{"compound": "Li₂AgNbS₄ (lithium silver niobium sulfide)", "space_group": "P4̄2m", "method": "DFT-PBEsol", "G_Hill [GPa]": 8.39, "Hill-averaged Young's modulus [GPa]": 21.34, "largest normal-mode wavenumber at the simulation cell's Brillouin-zone center [1/cm]": 461.2, "Poisson's ratio from the Hill-averaged bulk and shear moduli": 0.272, "longitudinal sound speed in the polycrystalline material [km/s]": 3.162, "polycrystalline shear wave velocity [km/s]": 1.771}
{"compound": "zinc-blende HgSe", "method": "DFT-PBE", "G_Hill [GPa]": 13.91, "Hill-averaged Young's modulus [GPa]": 37.63, "elastic stiffness constant C11 [GPa]": 52.62, "elastic stiffness constant C12 [GPa]": 37.71, "elastic stiffness constant C44 [GPa]": 21.09, "Poisson's ratio from the Hill-averaged bulk and shear moduli": 0.353, "measured": "shear modulus 14.8 GPa (isotropic average of measured elastic constants), C11 69 GPa (0 K, 10 MHz ultrasonic pulse-echo), C12 51.05 GPa (0 K, 10 MHz ultrasonic pulse-echo), C44 22 GPa (single crystal, 298 K), Poisson's ratio 0.361 (isotropic average of measured elastic constants)"}
{"compound": "Al₂AsP", "space_group": "Cm", "method": "PET-OMat-S (machine-learned potential)", "G_Hill [GPa]": 42.94, "Hill-averaged Young's modulus [GPa]": 108.1, "largest normal-mode wavenumber at the simulation cell's Brillouin-zone center [1/cm]": 407.6, "formation energy referenced to the P63mc phases of AlAs and AlP [meV per atom]": 6.622, "Poisson's ratio from the Hill-averaged bulk and shear moduli": 0.258, "empirical Vickers hardness estimate [GPa]": 6.485}
{"compound": "Cd₂Mg₄P₂ICl₅", "space_group": "I4/mmm", "method": "PET-OMat-S (machine-learned potential)", "G_Hill [GPa]": 27.29, "Hill-averaged Young's modulus [GPa]": 68.73, "largest normal-mode wavenumber at the simulation cell's Brillouin-zone center [1/cm]": 326.3, "formation energy referenced to the P4/mmm phases of Mg₂CdPCl₃ and Mg₂CdPI₃ [meV per atom]": 1.889}
{"compound": "Sc2InGaO6", "space_group": "R3", "method": "SevenNet-l3i5+D3(BJ) (machine-learned potential)", "G_Hill [GPa]": 69.60, "Hill-averaged Young's modulus [GPa]": 184.8, "largest normal-mode wavenumber at the simulation cell's Brillouin-zone center [1/cm]": 628.0, "formation energy referenced to the R3c phases of ScInO₃ and ScGaO₃ [meV per atom]": 10.39, "Poisson's ratio from the Hill-averaged bulk and shear moduli": 0.328, "longitudinal sound speed in the polycrystalline material [km/s]": 7.159}
{"compound": "Zn₄TeSe₃", "space_group": "P4̄3m", "method": "PET-OMAD-S+D3(BJ) (machine-learned potential)", "G_Hill [GPa]": 26.17, "Hill-averaged Young's modulus [GPa]": 69.08, "largest normal-mode wavenumber at the simulation cell's Brillouin-zone center [1/cm]": 217.7, "formation energy referenced to the F4̄3m phases of ZnSe and ZnTe [meV per atom]": 16.91}
{"compound": "Ga₃Al₃AsP₅", "space_group": "Cm", "method": "PET-MAD-S 1.6 (machine-learned potential)", "G_Hill [GPa]": 46.62, "Hill-averaged Young's modulus [GPa]": 116.4, "largest normal-mode wavenumber at the simulation cell's Brillouin-zone center [1/cm]": 439.3, "formation energy referenced to the Cm phases of AlGaAs₂ and AlGaP₂ [meV per atom]": 2.901}
{"compound": "Mo₂CrWB₁₆ (molybdenum chromium tungsten boride)", "space_group": "P1̄", "method": "MACE-MPA-0 (machine-learned potential)", "G_Hill [GPa]": 214.6, "Hill-averaged Young's modulus [GPa]": 513.3, "largest normal-mode wavenumber at the simulation cell's Brillouin-zone center [1/cm]": 855.7, "formation energy referenced to the C2/m phases of MoCrB₈ and MoWB₈ [meV per atom]": 2.735}
{"compound": "Ga₃In₃Se₅Te", "space_group": "Cm", "method": "MACE-MPA-0+D3(BJ) (machine-learned potential)", "G_Hill [GPa]": 17.04, "Hill-averaged Young's modulus [GPa]": 42.91, "Poisson's ratio from the Hill-averaged bulk and shear moduli": 0.259}
{"compound": "Sc₅InN₆ (scandium indium nitride)", "space_group": "C2/m", "method": "PET-MAD-S 1.6 (machine-learned potential)", "G_Hill [GPa]": 144.9, "Hill-averaged Young's modulus [GPa]": 347.2, "Poisson's ratio from the Hill-averaged bulk and shear moduli": 0.198, "longitudinal sound speed in the polycrystalline material [km/s]": 8.692, "polycrystalline shear wave velocity [km/s]": 5.332, "Debye temperature ΘD from the average sound velocity [K]": 776.2}
{"compound": "Fe3Pt6Ni2Ag", "space_group": "C2/m", "method": "EAM (force field)", "G_Hill [GPa]": 60.04, "Hill-averaged Young's modulus [GPa]": 165.0, "largest normal-mode wavenumber at the simulation cell's Brillouin-zone center [1/cm]": 241.3, "formation energy referenced to the P4/mmm phases of FePt₂Ni and FePt₂Ag [meV per atom]": 13.98, "Poisson's ratio from the Hill-averaged bulk and shear moduli": 0.374, "longitudinal sound speed in the polycrystalline material [km/s]": 4.272}
{"compound": "intermetallic ZrTiLi₂", "space_group": "Imma", "method": "PET-OMat-S (machine-learned potential)", "G_Hill [GPa]": 16.10, "Hill-averaged Young's modulus [GPa]": 40.89, "largest normal-mode wavenumber at the simulation cell's Brillouin-zone center [1/cm]": 350.4, "formation energy referenced to the P4/nmm phases of ZrLi and TiLi [meV per atom]": 11.93, "Poisson's ratio from the Hill-averaged bulk and shear moduli": 0.270, "longitudinal sound speed in the polycrystalline material [km/s]": 4.040}
{"compound": "CuBiO₃ (copper bismuth oxide)", "space_group": "R3̄c", "method": "MACE-MPA-0 (machine-learned potential)", "G_Hill [GPa]": 33.60, "Hill-averaged Young's modulus [GPa]": 88.21, "elastic stiffness constant C11 [GPa]": 147.8, "elastic stiffness constant C12 [GPa]": 87.91, "elastic stiffness constant C13 [GPa]": 54.53, "elastic stiffness constant C33 [GPa]": 78.05}
{"compound": "intermetallic PtPdZn₂", "space_group": "Pmmm", "method": "PET-MAD-S 1.6 (machine-learned potential)", "G_Hill [GPa]": 56.24, "Hill-averaged Young's modulus [GPa]": 150.1}
{"compound": "Ta2Nb2As4Sb3P", "space_group": "Cm", "method": "PET-OMat-S (machine-learned potential)", "G_Hill [GPa]": 70.04, "Hill-averaged Young's modulus [GPa]": 174.2, "largest normal-mode wavenumber at the simulation cell's Brillouin-zone center [1/cm]": 314.9, "formation energy referenced to the Cm phases of TaNbAs₂P₂ and TaNbAs₂Sb₂ [meV per atom]": 25.43}
{"compound": "ZrHf₅CN₅", "space_group": "Cm", "method": "PET-MAD-S 1.6 (machine-learned potential)", "G_Hill [GPa]": 143.1, "Hill-averaged Young's modulus [GPa]": 353.5, "largest normal-mode wavenumber at the simulation cell's Brillouin-zone center [1/cm]": 596.5, "formation energy referenced to the C2/m phases of Hf₆CN₅ and Zr₆CN₅ [meV per atom]": -6.602, "Poisson's ratio from the Hill-averaged bulk and shear moduli": 0.235, "longitudinal sound speed in the polycrystalline material [km/s]": 5.769}